We ran HISS on the Ti-Au-Ni-Al compound Ti2AuNiAl2 (space group P-6m2, #187) and found that its calculated band gap is 0.00 eV.
When the scandium aluminum nitride Sc2AlN3 (space group I4/mmm, #139) ((001) plane strained biaxially by -1%) is calculated with HSE06, the calculated band gap is 1.30 eV.
We ran vdW-DF-cx on Li5VO5 (space group C2/m) and found that its calculated band gap is 1.49 eV.
We ran HSE06 on CaAl2C2 (space group P-3m1) (-2.4% biaxial strain in the (0001) plane) and found that its calculated band gap is 1.60 eV.
We ran SCAN+rVV10 on RbCa2Cl5 (space group Immm) (at 4.5 GPa) and found that its calculated band gap is 4.90 eV.
We ran PBEsol on Ba2Sr2InGa3Al4 (space group I4mm) (+4.5% shear strain between [110] and [001]) and found that its calculated band gap is 0.00 eV.
We ran GW (G0W0 from r²SCAN) on the rubidium potassium gold carbide RbKAu2C4 (space group P-4m2, #115) and found that its calculated band gap is 3.56 eV.
We ran HSE06 on the lithium indium oxide LiInO2 (space group P3m1, #156) and found that its calculated band gap is 3.92 eV. Measurements on LiInO2 (I41/amd) find an optical gap of 4.0 eV (from a Tauc plot, at an unstated temperature, by diffuse reflectance, on a powder).
We ran r²SCAN+D3(BJ)-ATM on the rubidium lithium thorium oxide Rb2Li2ThO4 (space group C2/m, #12) ((010) plane strained biaxially by +2.25%, remaining dimensions unchanged) and found that its calculated band gap is 4.07 eV.
We ran HLE17 on In2C3N6 (space group C2/m) (+3% uniaxial strain along [100], other dimensions held) and found that its calculated band gap is 1.30 eV.
When MgCd2S2Te (space group P3m1, #156) ((0001) plane strained biaxially by +4.5%) is calculated with PBEsol, the calculated band gap is 0.36 eV.
We ran r²SCAN+D3(BJ) on Hf2Se4I3Br (space group P1, #1) and found that its calculated band gap is 1.54 eV.
We ran HSE06 on LaSiAl (space group P63/mmc, #194) (lattice fixed to that of LaGaAl) and found that its calculated band gap is 0.00 eV.
We ran HISS on gamma′-Ni3Ga and found that its calculated band gap is 0.00 eV. Experiment gives Ni3Ga (Pm-3m) a band gap of 0 eV (Cu3Au type, a metal, no gap).
We ran HSE06+D3(BJ) on S (space group C2/m, #12) and found that its calculated band gap is 1.44 eV. Experimentally, S (Fddd) has a band gap of 2.5 eV.
When Al6Si5 (space group R-3c) (-2.4% biaxial strain in the (0001) plane) is calculated with r²SCAN+D3(BJ)-ATM, the calculated band gap is 0.48 eV.